First-principles data

## CuO (cupric oxide) (P4_2/mmc)
PBEsol results
volume: 10.7 Å³/atom
experimental value: CuO (C2/c): volume 10.13 Å³/atom (diffraction)

## InZnTiHf (P4mm), -1.2% biaxial strain in the (001) plane
PBEsol results
volume: 17.6 Å³/atom

## Ba2RhTaO6 (Fm-3m)
PET-MAD-S 1.6 (machine-learned potential) results
volume: 13.3 Å³/atom

## ZnPdRhGe (P4mm)
PBEsol results
volume: 13.9 Å³/atom